DFT results

orthorhombic AsIrNa2 (space group Cmcm, No. 63) | DFT (r2SCAN) | heat of formation: -0.27 eV/atom
monoclinic F8GePb (space group C2/m, No. 12) | DFT (r2SCAN) | volume: 13.8 Å³/atom
trigonal Cs2TeO3 (caesium tellurite) (space group P31m, No. 157) | r2SCANh | net spin moment: 0.00 μB per atom
CsBaYF6 (space group R3) | hybrid DFT (HSE06) | calculated bandgap: 8.15 eV
NaSr2OsTc2O9 (space group P-3) | DFT (r2SCAN) | heat of formation: -2.09 eV/atom
Co6Pt (space group R-3) | DFT (r2SCAN) | max. atomic moment: 2.00 Bohr magnetons | magnetisation μ0M: 1.68 T | magnitude of the spin polarization at the Fermi level: 72 % | E(lowest non-FM order) − E(FM): 199 meV per magnetic atom
tetragonal F2Li3NiO2 (space group I4/mmm, No. 139) | r2SCAN+U | heat of formation: -2.20 eV/atom
orthorhombic B2Hf3Ni2Ru3 (space group Pbam, No. 55) | DFT (r2SCAN) | net spin moment: 0.00 μB per atom
orthorhombic CsCuF6Ni (space group Imma, No. 74) | r2SCAN+U | max. atomic moment: 1.63 Bohr magnetons | magnetisation μ0M: 0.00 T | magnitude of the spin polarization at the Fermi level: 100 % | E(lowest non-FM order) − E(FM): -81 meV per magnetic atom
Sc2Cu5Al (space group R-3m) | DFT (r2SCAN) | net spin moment: 0.00 μB per atom
CaOsN2 (space group R-3m) | r2SCAN+rVV10 (remark: the magnetic order is undecided) | max. atomic moment: 0.97 Bohr magnetons | magnetisation μ0M: 0.00 T | magnitude of the spin polarization at the Fermi level: 0.0 % | E(lowest non-FM order) − E(FM): -1 meV per magnetic atom
monoclinic Cd2Hf3O8 (space group C2/m, No. 12) | r2SCANh | heat of formation: -2.94 eV/atom
tetragonal F2IKRb (space group I4/mmm, No. 139) | DFT (r2SCAN) | theoretical density: 3.75 g/cm3 | ΔE vs. competing phases: 37 meV/atom | atomization energy per atom: 3.22 eV/atom
orthorhombic Cl5CsHg4 (space group Immm, No. 71) | hybrid DFT (HSE06) | calculated smallest direct band-gap energy Eg,dir: 3.14 eV
rhombohedral MgIn2Se4 (magnesium indium selenide) (space group R-3m, No. 166) | DFT (PBE) | net spin moment: 0.00 μB per atom
LiFeO2 (space group Fd-3m) | DFT (r2SCAN) | volume: 9.1 Å³/atom
monoclinic H2KP (space group P2_1/m, No. 11) | G0W0 with the Bethe-Salpeter equation (from r2SCAN) | calculated optical gap E_opt from G_0W_0 plus the Bethe-Salpeter equation: 3.43 eV | lowest direct exciton energy (G0W0+BSE): 3.43 eV | calculated exciton binding energy Eb accounted for in the optical band gap: 0.98 eV
tetragonal Cl2Na12O5 (space group I4/mmm, No. 139) | hybrid DFT (HSE06) | calculated bandgap: 3.55 eV
orthorhombic B2CeIr2 (space group Fddd, No. 70) | DFT (r2SCAN) | volume: 15.1 Å³/atom; vs lab value: volume 15.02 Å³/atom (diffraction)
rhombohedral MgIn2S4 (magnesium thioindate) (space group R-3m, No. 166) | hybrid DFT (HSE06) | calculated smallest direct band-gap energy Eg,dir: 2.06 eV | theoretical density: 3.60 g/cm3; vs lab value: MgIn2S4 (spinel, Fd-3m): density 4.132 g/cm³ (X-ray density)
tetragonal InPt2Th2 (space group P4/mbm, No. 127) | DFT (r2SCAN) | theoretical density: 13.34 g/cm3 | ΔE vs. competing phases: -29 meV/atom | atomization energy per atom: 6.33 eV/atom | N(EF): 0.63 per eV per atom
CaCuBi (space group P63/mmc), no spin | r2SCAN+rVV10 | heat of formation: -0.57 eV/atom
orthorhombic B4Fe3GdNi (space group Pmn2_1, No. 31) | DFT (r2SCAN) | net spin moment: 0.00 μB per atom
Ba7Mo2Tc4O21 (space group R-3m) | r2SCAN+U | ΔE vs. competing phases: 9 meV/atom